Computed values

Compound	Symmetry	System	Method	Remark	Calculated Eg (direct) [eV]	observed
tiemannite (HgSe)	-	at 2 GPa	PBE0	doubtful: the k-mesh, or the interpolation on it, may be too coarse	0.544	HgSe (F-43m) at ambient pressure: band gap = 0.0 eV (zero-gap material)
sellaite (MgF2)	-	at 2 GPa	GLLB-SC	-	12.77	MgF2 (P42/mnm) at ambient pressure: band gap = 12.2 eV
CdTe	-	-2% biaxial strain in the (001) plane	HSE06@PBE	-	1.443	unstrained CdTe (zinc blende, F-43m): band gap = 1.47 eV (298 K)
SiC	P3m1	-	GW (G₀W₀@PBE)	-	3.108	SiC (cubic, F-43m): smallest direct gap = 6.0 eV (300 K)
zinc-blende BP	F-43m	+1.5% biaxial strain in the (110) plane, other dimensions held	GW (G₀W₀@PBE)	-	4.063	BP (F-43m): smallest direct gap = 4.25 eV (film, photo- and electroreflectance)
SrGaGeH	P3m1	+0.5% biaxial strain in the (0001) plane	LDA	-	0.233	-
ordered Ge0.5Si0.5C	P-6m2	-	r2SCAN+rVV10	-	1.855	-
In4P3Bi	I-42m	-	HSEsol	-	0.412	-
cubic VFeSb	-	-	GW (G₀W₀@PBE)	-	0.608	-
AlAs	-	-2.25% biaxial strain in the (001) plane, other dimensions held	PBE+D3(BJ)	-	2.349	unstrained AlAs (F-43m): smallest direct gap = 3.13 eV (Γ point)
MgZn2S3	I-4m2	-	HSE06@PBE	-	3.652	-
CaMg2As2	P-3m1	on the lattice of CaMg2Sb2	GW (G₀W₀@PBE)	-	1.284	-
MgPb2S2Se	I4/mmm	-	LDA	-	1.151	-
zircon-type ScPO4	I41/amd	-	HSE06	-	7.135	-
wurtzite ZnTe	P63mc	+2.4% uniaxial strain along [0001]	HSE06	-	2.137	ZnTe (P63mc): band gap = 2.3 eV (nanostructure, micro-photoluminescence of single nanowires at room temperature)
K4ZnAs2	R-3m	-	HSE06@PBE	-	1.398	-